SnHfO₄ (space group P-42₁m, #113), -1.5% [110] uniaxial strain by DFT (PBEsol) -> volume per atom 12 Å^3/atom
PbSnI₆, atomically thin sheet, biaxially strained in plane by +2.4% by DFT (PBEsol) -> ionization potential 6.3 eV
HfPtTe₄ (space group P2/m, #10) by PBE+D3(BJ) -> electronic DOS g(EF) 0.362 states/eV per atom
TaSbO₅ (space group Pm, #6) by GW (G₀W₀@PBE) -> computed lowest direct band-gap energy E_dir 3.336 eV
GaAl4P5 (space group Imm2) by MACE-MPA-0+D3(BJ) (machine-learned potential) -> volume per atom 20 Å^3/atom
WMoO6 (space group P21), -2.25% uniaxial strain along [010], other dimensions held by PET-MAD-S 1.6 (machine-learned potential) -> energy relative to the unstrained structure 3.438 meV/atom, uniaxial stress σ (positive in tension) -2.745 GPa
MgCuF₃ (space group P2/m, #10) by DFT (PBE) -> average distance from the Mg site to its 6 nearest neighbors 2.023 angstrom
Cu2MnSnSe4 (space group Amm2) by hybrid DFT (HSE06) -> largest local magnetic moment (spin contribution) 4.429 μ_B
MgAl2CGe (space group P3m1), +2.4% uniaxial strain along [0001] by PET-OMat-S (machine-learned potential) -> volume per atom 16 Å^3/atom
Pb₃F₅Br (space group Cmc2₁, #36), external pressure of 4.5 GPa by BLYP -> hole effective mass (harmonic mean over directions) 3.923 m₀
TiSiO₄ (space group Cmmm, #65) by DFT (PBE) (remark: without LO-TO splitting) -> ω_max(Γ) 827 1/cm
MgFeO₂ (space group R-3m, #166), (0001) biaxial strain, ε = +1.6% by DFT (PBEsol) -> lattice strain perpendicular to the (0001) planes -1.268 %
KVH₃ (space group Pm-3m, #221) by PET-OMat-S (machine-learned potential) -> isotropic shear modulus μ (Hill approximation) 33.78 GPa, Hill Young's modulus EH 81.95 GPa, polycrystalline Poisson's ratio ν (Hill average) 0.213, polycrystalline P-wave velocity 6.015 km s⁻¹, transverse sound velocity vt of the polycrystalline aggregate 3.633 km s⁻¹, elastic Debye temperature θD 521.2 K
GeSe, atomically thin sheet, biaxially strained in plane by +0.75% by DFT (PBE) -> mean distance to the closest neighbouring atom 2.536 angstrom, vertical height h between the lowest and highest atoms 2.597 angstrom, minimum first-shell distance around Se 2.536 angstrom, first-shell Se bond distance (max.) 2.671 angstrom
WTe2, sheet by PW91 -> E_vac − E_CBM 3.7 eV
MoNbCo₆ (space group P4/mmm, #123) by DFT-LDA -> density of states within about 0.2 eV of the Fermi energy 0.963 states/eV per atom
Ge₂Al₂Te₅ (space group P-3m1, #164), in the unit cell of Ge₂Ga₂Te₅ by rev-vdW-DF2 -> mean distance to the closest neighbouring atom 2.862 angstrom, average distance from the Al site to its 6 nearest neighbors 2.872 angstrom
CoPd₃Cu₂Sn₆ (space group P-3m1, #164) by SevenNet-l3i5 (machine-learned potential) -> formation energy -0.3 eV atom⁻¹
CsBa2 (space group P63/mmc), on the lattice of CsK2 by DFT (PBE) -> computed energy band gap 0.0 eV
AlB₅As₆ (space group P-6m2, #187) by PET-OMAD-S+D3(BJ) (machine-learned potential) -> formation energy 0.7 eV atom⁻¹
Au₂CuSn (space group Pmm2, #25) by DFT (PBEsol) -> formation energy 0.0 eV atom⁻¹
InAl₃N₄ (space group Pm, #6) by GW (G₀W₀@PBE) -> computed lowest direct band-gap energy E_dir 3.209 eV
K2NiF4-type Ca₂SiO₄, (110) biaxial strain, ε = -1% by DFT (PBEsol) -> volume per atom 10 Å^3/atom; vs experiment: unstrained Ca2SiO4 (P21/c): volume = 12.32 Å³/atom (diffraction)
CsRbH₂ (space group P4/mmm, #123) by DFT (PBE) -> elastic tensor component C13 4.15 GPa, elastic tensor component C33 21.98 GPa, elastic tensor component C44 6.56 GPa, polycrystalline Poisson's ratio ν (Hill average) 0.203, polycrystalline P-wave velocity 2.594 km s⁻¹, transverse sound velocity vt of the polycrystalline aggregate 1.584 km s⁻¹